Computed values

Compound; Symmetry; Case; Method; Calculated E_g [eV]; lab value
T′-La2PdO4; I4/mmm; at 6 GPa; PBE; 0.00; -
Ta₄Nb₃C₇; R3m; -; r2SCAN+rVV10; 0.00; -
Bi₃SbTe₆; Pm; -; PBEsol+D3(BJ); 0.19; -
Hf₂Nb₂MoC₅; R3̄m; -; LDA; 0.00; -
boron nitride; Fmm2; -0.75% biaxial strain in the (010) plane; GW (G0W0@PBE); 4.98; unstrained BN (phase not stated): band gap 6.4 eV (300 K, indirect)
Ruddlesden-Popper strontium orthostannate; I4/mmm; -1.2% biaxial strain in the (100) plane; HSE06@PBE; 4.70; unstrained Sr2SnO4 (Cmce): optical gap 4.6 eV (roughly, at an unstated temperature, by optical absorption)
SnSi₂O₆; C2; -1% uniaxial strain along [100]; LDA; 3.36; -
Nb2O5; I4/mmm; -; HSE06@PBE; 2.91; Nb2O5 (phase not stated): band gap 3.4 eV (n-type)